ScAl7Te16O44 (P1); r2SCANh; calculated band gap with SOC: 4.01 eV; mass density: 4.99 g cm⁻³; energy relative to the most stable decomposition products: 7 meV atom⁻¹
PbZn31O16Se16 (#5); r2SCANh; calculated band gap with SOC: 1.48 eV; mass density: 5.86 g cm⁻³; energy relative to the most stable decomposition products: 124 meV atom⁻¹
lithium tantalum niobium oxide (Li4Ta3NbO12) (#146); HSE06; calculated band gap with SOC: 5.13 eV [experiment: LiNb0.25Ta0.75O3 (alloy, R3c): band gap = 4.18 eV (diffuse reflectance)]
Mg8Al16Ge8PN31 (Cm); r2SCANh; calculated band gap with SOC: 3.54 eV; mass density: 3.87 g cm⁻³; energy relative to the most stable decomposition products: 107 meV atom⁻¹